DFT results

paraelectric hexagonal YMnO3 [P63/mmc] by DFT-PBEsol → D_calc 5.183 g/cm3, mean nearest-neighbour distance 1.976 Å, length of lattice vector a 3.564 Å, lattice parameter c 11.17 Å, average of the 6 shortest interatomic distances from the Y site 2.262 Å; vs experiment: YMnO3 (hexagonal, P63cm): density 5.14 g/cm³ (single crystal)
La2MnCoSi2 [P-4m2], +3.6% axial strain in the [110] direction by MACE-MPA-0 (machine-learned potential) → E_strained − E_unstrained 8.338 meV/atom, applied uniaxial stress (σ > 0 for tension) 3.576 GPa
BiGaS3 [R3c] by PET-OMAD-S (machine-learned potential) → mean atomic volume 21.9 A^3/atom
MgCdZnO3 [P3m1], +1.5% axial strain in the [1-100] direction by DFT-PBE → E_strained − E_unstrained 1.117 meV/atom, applied uniaxial stress (σ > 0 for tension) 2.160 GPa
WMoP2Br2 [P-6m2] by DFT (r2SCAN) (remark: doubtful: it includes the strain energy of another functional's geometry) → formation energy from the elements 0.06 eV per atom
TiSiC2 [P63mc], under biaxial strain of -1.5% in the (0001) plane by PET-MAD-S 1.6 (machine-learned potential) → lowest optical phonon frequency at Γ (imaginary shown as negative) 116.0 1/cm
H2TaNbS6 [R3] by PBE+D3(BJ) → formation energy from the elements -0.54 eV per atom
Mn2CrO4 [C2/c] by DFT (r2SCAN) → net magnetic moment μ 0.29 μB/atom; vs experiment: Mn2CrO4 (spinel): saturation moment per atom 0.154 μB
NaAuCl2 [Amm2] by PET-OMAD-S (machine-learned potential) → mean atomic volume 21.5 A^3/atom
In3GaSe3S [P3m1] by PBE+D3(BJ) → mean atomic volume 27.3 A^3/atom
As [Cmce], at 1 GPa by PBE+D3(BJ) (remark: without LO-TO splitting) → highest Γ-point phonon frequency 251 1/cm; vs experiment: As (orthorhombic black-phosphorus type, Cmce) at ambient pressure: highest zone-centre phonon 257.9 cm⁻¹ (polarised Raman spectroscopy)
Mg2GeO4 [P-3m1], -1% biaxial strain in the (0001) plane by DFT-PBE → length of lattice vector a 6.005 Å, lattice parameter c 5.011 Å, D_calc 3.931 g/cm3, mean nearest-neighbour distance 1.866 Å, shortest Mg–X distance (X in the first shell) 2.033 Å, maximum first-shell bond length around magnesium 2.210 Å; vs experiment: unstrained Mg2GeO4 (olivine, Pnma): density 4.04 g/cm³
ilmenite-type ZnSnO3 [R-3] by LDA+U → theoretical VBM–CBM gap 1.72 eV; vs experiment: band gap 3.7 eV (powder, optical absorption)
MoRe3S4Te4 [R3m], under biaxial strain of -1.5% in the (0001) plane by SevenNet-l3i5 (machine-learned potential) → mean atomic volume 22.1 A^3/atom
Zn2SiGeSb4 [Pc] by DFT (LDA) (remark: doubtful: the gap is so narrow that the bands may be crossed or inverted) → theoretical Eg^dir 0.214 eV
ZnSiN2 [R3m], at 10 GPa by DFT (r2SCAN) → relative volume change -4.630 %
Na6SbBi [P-6m2] by PBE+D3(BJ) → formation energy from the elements -0.44 eV per atom
Pb2HfRuO6 [P4/mmm], at 9 GPa by DFT-PBE → DOS within ~0.2 eV of EF 0.323 states/eV per atom, maximum local spin moment 0.800 μ_B
BaPbZr2O6 [Pmm2], +3% biaxial strain in the (100) plane, other dimensions held by DFT-PBEsol → me* 0.70 m_e
ZnTe [P63mc] by DFT (LDA) → mean atomic volume 27.7 A^3/atom; vs experiment: ZnTe (F-43m): volume 28.22 Å³/atom (diffraction)
Zn4S3Se [Pm] by DFT (r2SCAN) → length of lattice vector a 6.325 Å, b 3.852 Å, lattice parameter c 6.674 Å, D_calc 4.460 g/cm3, mean nearest-neighbour distance 2.345 Å, conventional unit cell angle β 90.03 deg
BaCdBiF [P4/nmm] by DFT (r2SCAN) → theoretical VBM–CBM gap 0.49 eV
ScInN2 [C2/m] by r2SCAN+rVV10 → theoretical Eg^dir 1.855 eV
CdSiNSb [P3m1], -0.75% axial strain in the [1-100] direction by DFT-PBE → mean atomic volume 21.7 A^3/atom